First-principles data

[r2SCAN meta-GGA] WN (space group No. 194), at a pressure of 8 GPa: density of states within about 0.2 eV of the Fermi energy = 0.377 states/eV per atom, average Fermi velocity = 8.496 10⁵ m/s
[DFT (PBEsol)] Mg2Cd3Zn3O8 (space group P3m1), +1.2% uniaxial strain along [0001] (remark: doubtful: the gap is so narrow that the bands may be inverted): electron band mass = 0.12 m_e
[LAK] LiOsO3 (space group No. 167): volume = 10.1 A^3/atom
[MACE-MPA-0+D3(BJ) (machine-learned potential)] L12 Pd3Sn (space group No. 221), uniaxially strained by -0.5% along [111]: volume = 16.0 A^3/atom [experimental value: unstrained Pd3Sn (Pm-3m): volume = 15.61 Å³/atom (diffraction)]
[GFN1-xTB (tight binding)] In2GaAlN4 (space group No. 8), uniaxially strained by +2.25% along [100]: volume = 14.9 A^3/atom
[DFT (PBEsol)] tapiolite FeTa2O6, spin-unpolarized: ΔE relative to the FM-initialized calculation = 626.5 meV per Fe atom
[RPBE] Ga4Al4N5P3 (space group Pm) (remark: doubtful: it includes the strain energy of another functional's geometry): formation energy from the elements = -0.52 eV atom⁻¹
[PBE+D3(BJ)] WTe2 (space group Pmn21), +2.25% shear strain between [010] and [100]: density of states within about 0.4 eV of the Fermi energy = 0.290 states/eV per atom, strain energy = 2.138 meV/atom, shear component of the stress tensor = 1.225 GPa
[r2SCAN meta-GGA] HfTa2Nb2C5 (space group Cm), +1.6% biaxial strain in the (001) plane: theoretical band gap = 0.00 eV
[DFT-LDA] AlBAs2 (space group No. 12): density of states within about 0.2 eV of the Fermi energy = 0.112 states/eV per atom
[PW91] cubic perovskite PbSnO3 (space group No. 221): theoretical direct gap Eg,dir = 2.624 eV [experimental value: PbSnO3 (Fd-3m): band gap = 2.8 eV (powder, UV-vis diffuse reflectance)]
[DFT (PBEsol)] ScZnAlO4 (space group R3m), +2% biaxial strain in the (0001) plane: strain energy = 7.785 meV/atom, mean biaxial stress (tension positive) = 5.608 GPa
[MACE-MPA-0+D3(BJ) (machine-learned potential)] Lu2GaAlO6 (space group No. 187): polycrystalline shear modulus in the Voigt-Reuss-Hill approximation = 80.95 GPa, Hill-averaged Young's modulus = 209.8 GPa, elastic modulus C11 = 248.2 GPa, elastic modulus C12 = 119.9 GPa, elastic modulus C13 = 140.9 GPa, elastic modulus C33 = 245.0 GPa
[HSE06 hybrid DFT] MoSeTe (space group P3m1): theoretical direct gap Eg,dir = 0.887 eV
[r²SCAN+rVV10] TiMoAlC (space group P-3m1), +3% biaxial strain in the (0001) plane: volume = 13.9 A^3/atom
[HSE06 hybrid DFT] Cu2GeSe3 (space group No. 8): theoretical band gap = 0.00 eV [experimental value: Cu2GeSe3 (Imm2): band gap = 0.78 eV]
[r2SCAN meta-GGA] CaZrO3 (space group No. 8), (010)-plane biaxial strain: -2.4%: electron band mass = 1.29 m_e
[DFT (PBEsol)] TiGe2O6 (space group No. 5), (001)-plane biaxial strain: +1.5%: strain energy = 0.663 meV/atom, mean biaxial stress (tension positive) = 0.654 GPa
[rigid-ion Morse (force field)] MgZnSiO4 (space group C2/m), -3% uniaxial strain along [010]: volume = 10.5 A^3/atom
[DFT-LDA] PtFe (space group No. 221) (remark: not the ground state): magnetic moment per atom = 1.65 μ_B/atom [experimental value: PtFe (L1_0, P4/mmm): saturation moment per atom = 1.7 μB (approximate value, magnetometry)]
[DFT (PBEsol)] FeNi (space group No. 221): magnetic moment per atom = 1.74 μ_B/atom [experimental value: Fe0.5Ni0.5 (alloy, Fm-3m): saturation moment per atom = 1.65 μB (magnetisation)]
[r2SCAN meta-GGA] TaGeSi (space group I4mm), on the lattice of WGeSi: density of states within about 0.2 eV of the Fermi energy = 0.247 states/eV per atom
[DFT (PBEsol)] Ti5Si3C (space group No. 193), (0001)-plane biaxial strain: +1.5%: a-axis lattice constant = 7.522 Å, unit-cell parameter c = 5.066 Å, calculated density = 4.491 g/cc, avg. NN distance rNN = 2.389 Å, minimum first-shell coordination distance d_min of C = 2.152 Å, d_max from C to its first coordination shell = 2.152 Å
[GFN1-xTB (tight binding)] CuAu-ordered Ga2PAs (space group No. 115): volume = 23.2 A^3/atom
[PET-OMAD-S (machine-learned potential)] LuS (space group P63mc): volume = 25.0 A^3/atom [experimental value: LuS (Fm-3m): volume = 18.82 Å³/atom (diffraction)]
[HSE06@PBE] CsRbPdBr5Cl (space group Imm2): theoretical direct gap Eg,dir = 1.621 eV
[MACE-MPA-0 (machine-learned potential)] rock-salt PbSe, (111)-plane biaxial strain: +1%: strain energy = 1.119 meV/atom, mean biaxial stress (tension positive) = 0.591 GPa
[DFT (PBEsol)] Co2Cu3Al2 (space group R3m), -1% biaxial strain in the (0001) plane: a-axis lattice constant = 2.583 Å, unit-cell parameter c = 42.93 Å, calculated density = 7.277 g/cc, avg. NN distance rNN = 2.503 Å, minimum first-shell coordination distance d_min of Co = 2.426 Å, d_max from Co to its first coordination shell = 2.583 Å
[DFT (PBE)] Nb2PtNiSi2 (space group No. 11): density of states within about 0.4 eV of the Fermi energy = 0.520 states/eV per atom
[DFT (PBE)] VIr3B4 (space group P63/m): formation energy from the elements = -0.28 eV atom⁻¹
[PBE+D3] InGaS2 (space group No. 187): elastic modulus C13 = 13.28 GPa, elastic modulus C33 = 49.90 GPa, elastic modulus C44 = 11.76 GPa, Poisson's ratio (Voigt–Reuss–Hill average) = 0.259
[DFT (PBEsol)] In6GaTe6Se (space group No. 160): volume = 27.9 A^3/atom